DFT results

tantalum(IV) carbide, thin (001)-oriented layer, approximately 13 Å thick, with Mo on the outermost Ta sites; PW91; density of states N(E) averaged over approximately E_F ± 0.2 eV: 0.431 states/eV per atom
Bi4GeSnTe8 (C2/m), 2D sheet, 2-layer-thick film; r²SCAN+rVV10; electron affinity (EA): 4.39 eV
InN2Sc (R-3m); HSE06; calculated band gap: 3.08 eV
BiSbTe3, substitutional Si on the Bi site (Si(Bi)) in a sheet, Si doping level: 12.5%; PBE; electron work function: 4.91 eV
indium(II) selenide (R3m), 2D sheet, 1-layer-thick film; r²SCAN+rVV10; electron affinity (EA): 4.23 eV; vs experiment: InSe (layered, R3m): electron affinity 4.45 eV (few layers)
γ-brass Ir2Zn11, substitutional Ni on the Ir site (Ni(Ir)), substitution level 1/4; PBEsol; density of states N(E) averaged over approximately E_F ± 0.4 eV: 0.254 states/eV per atom
Ge3Si5 (P-43m); RPBE; largest normal-mode wavenumber at the simulation cell's Brillouin-zone center: 450.8 cm⁻¹; alloy formation energy referenced to the Fd-3m phases of germanium and silicon: 25.88 meV atom⁻¹
AgKNa2O6Ti2 (C2); PBEsol; electron effective mass: 0.63 m0